{"formula": "CdZn2S3", "sg": "P3m1", "case": "(0001) biaxial strain, ε∥ = +1.6%, ε⊥ = 0", "xc": "DFT-PBEsol", "hole effective mass (harmonic mean over directions) [mₑ]": 0.434, "E_strained − E_unstrained [meV/atom]": 4.569, "direction-averaged in-plane stress σip (positive for tension) [GPa]": 2.381}
{"formula": "BiInGa2O6", "sg": "R-3", "case": "R-3 order with 0% unlike pairs", "xc": "HSE06@PBE", "calculated VBM–CBM gap [eV]": 4.0}
{"formula": "C15 ZrZn2", "sg": "Fd-3m", "experimental value": "volume 16.86 Å³/atom (diffraction)", "xc": "PW91", "V/N [Å³ per atom]": 17}
{"formula": "IrCu3Al8", "sg": "C222", "case": "+1.5% biaxial strain in the (010) plane", "xc": "DFT-PBE", "V/N [Å³ per atom]": 16}
{"formula": "Zr2CO", "sg": "R-3m", "xc": "DFT-PBEsol", "ρ_calc [g/cm³]": 7.087, "mean distance to the closest neighbouring atom [Å]": 2.284, "cell length a [Å]": 3.257, "average distance from the Zr site to its 6 nearest neighbors [Å]": 2.311}
{"formula": "BaTi2ZrO6", "sg": "R32", "case": "under 6 GPa pressure", "xc": "DFT-PBE", "net spin moment [Bohr magnetons per atom]": 0.2}
{"formula": "β-germanium(IV) nitride", "sg": "P6_3/m", "case": "+1.5% equibiaxial strain in (0001)", "xc": "PET-MAD-S 1.6 (machine-learned potential)", "V/N [Å³ per atom]": 13}
{"formula": "GeScGaS4", "sg": "I-4m2", "xc": "PET-MAD-S 1.6 (machine-learned potential)", "remark": "without LO-TO splitting", "ω_max(Γ) [cm^-1]": 327}
{"formula": "Al3PAs2", "sg": "Imm2", "xc": "DFT-PBE", "incompressibility [GPa]": 72}
{"formula": "InGaAl2O6", "sg": "R3", "xc": "DFT-PBEsol", "Hill shear modulus [GPa]": 108.9, "Young's modulus (Voigt–Reuss–Hill average) [GPa]": 277.7, "c11 [GPa]": 395.0, "c12 [GPa]": 162.7, "c13 [GPa]": 109.4}
{"formula": "TiCoRu3Si10", "sg": "R3m", "xc": "vdW-DF", "density of states within about 0.4 eV of the Fermi energy [states/eV per atom]": 0.421}
{"formula": "Cd2BiI", "case": "two-dimensional crystal", "xc": "PBE+D3(BJ)", "remark": "doubtful: it includes the strain energy of another functional's geometry", "ΔHf [eV atom⁻¹]": -0.1}
{"formula": "InAl2Sb3", "sg": "P3m1", "xc": "DFT-PBEsol", "lowest zone-centre optic mode frequency (negative when imaginary) [cm^-1]": 39.14}
{"formula": "MgZn2O3", "sg": "P3m1", "case": "-1% equibiaxial strain in (0001)", "xc": "rigid-ion Morse (force field)", "E_strained − E_unstrained [meV/atom]": 1.284, "direction-averaged in-plane stress σip (positive for tension) [GPa]": -1.785}
{"formula": "Al8Te2Se3S3", "sg": "Cm", "xc": "rev-vdW-DF2", "hole effective mass (harmonic mean over directions) [mₑ]": 0.646}
{"formula": "Hf3Si3P8", "sg": "C2", "xc": "PET-OMat-S+D3(BJ) (machine-learned potential)", "lowest zone-centre optic mode frequency (negative when imaginary) [cm^-1]": 36.44}
{"formula": "In2As2AlP5", "sg": "R3m", "xc": "PET-OMat-S (machine-learned potential)", "lowest zone-centre optic mode frequency (negative when imaginary) [cm^-1]": 41.02}
{"formula": "Sb4S3Se3", "sg": "Pm", "xc": "PET-OMAD-S+D3(BJ) (machine-learned potential)", "remark": "without LO-TO splitting", "ω_max(Γ) [cm^-1]": 295}
{"formula": "ZrSn4S10", "sg": "P-3m1", "case": "(0001) biaxial strain, ε∥ = +1.6%, ε⊥ = 0", "xc": "PET-OMat-S+D3(BJ) (machine-learned potential)", "E_strained − E_unstrained [meV/atom]": 5.698, "direction-averaged in-plane stress σip (positive for tension) [GPa]": 2.407}
{"formula": "CaH2", "sg": "Fm-3m", "xc": "DFT-PBEsol", "incompressibility [GPa]": 46}
{"formula": "silicon dioxide (SiO2)", "sg": "P4_2/mnm", "case": "fixed GeO2 cell", "experimental value": "unstrained SiO2 (amorphous): shear modulus 30 GPa (quartz fiber); unstrained SiO2 (amorphous, fused quartz): Young's modulus 70 GPa, transverse speed of sound 3.751 km/s; unstrained SiO2 (amorphous, vitreous): Poisson's ratio 0.17 (298 K); unstrained SiO2 (quartz, P3121): longitudinal speed of sound 5.73 km/s (natural); unstrained SiO2 (α, P3121): Debye temperature 572 K (calorimetric, from low-temperature specific heat)", "xc": "DFT-PBE", "remark": "doubtful", "Hill shear modulus [GPa]": 84.35, "Young's modulus (Voigt–Reuss–Hill average) [GPa]": 177.8, "VRH Poisson's ratio": 0.054, "longitudinal sound velocity vl (polycrystalline) [km/s]": 7.231, "vt (polycrystal) [km/s]": 4.965, "Debye temperature (elastic) [K]": 754.2}
{"formula": "BeCd3S2Se2", "sg": "P3m1", "xc": "DFT-PBEsol", "V/N [Å³ per atom]": 24}
{"formula": "KSrWNbO6", "sg": "F-43m", "xc": "DFT-PBE", "density of states within about 0.2 eV of the Fermi energy [states/eV per atom]": 0.244}
{"formula": "Zr2CN", "sg": "P3m1", "xc": "PW91", "remark": "doubtful: it includes the strain energy of another functional's geometry", "energy relative to the ordered P-3m1 structure [meV/atom]": -16.63}
{"formula": "orthorhombic cesium lead tribromide", "case": "-1.2% equibiaxial strain in (001)", "xc": "PBE0", "calculated VBM–CBM gap [eV]": 4.5}
{"formula": "Sn4S5Se3", "sg": "Cm", "case": "ε_[010] = +3%, uniaxial", "xc": "PBE+D3(BJ)", "average electron effective mass [mₑ]": 0.34}
{"formula": "ZnSiS3", "sg": "R3c", "case": "uniaxial ε_[0001] = +2%, ε⊥ = 0", "xc": "PET-OMat-S (machine-learned potential)", "E_strained − E_unstrained [meV/atom]": 2.619, "uniaxial stress (+ tensile, − compressive) [GPa]": 2.286}
{"formula": "TiSi2C3", "sg": "P3m1", "xc": "MACE-MPA-0 (machine-learned potential)", "V/N [Å³ per atom]": 11}
{"formula": "Na4Li2FeO4", "sg": "P4_2/nmc", "xc": "PBE+U", "ΔHf [eV atom⁻¹]": -1.6}
{"formula": "GaScAl2O6", "sg": "R3", "case": "(0001) biaxial strain, ε∥ = +2%, ε⊥ = 0", "xc": "DFT-PBEsol", "E_strained − E_unstrained [meV/atom]": 12.30, "direction-averaged in-plane stress σip (positive for tension) [GPa]": 10.45}
{"formula": "BiScO3", "sg": "R3c", "case": "-0.5% biaxial strain in the (0001) plane", "xc": "DFT-PBE", "remark": "doubtful", "hole effective mass (harmonic mean over directions) [mₑ]": 2.304}
{"formula": "LiCd", "sg": "Pm-3m", "xc": "revPBE", "ΔHf [eV atom⁻¹]": -0.3}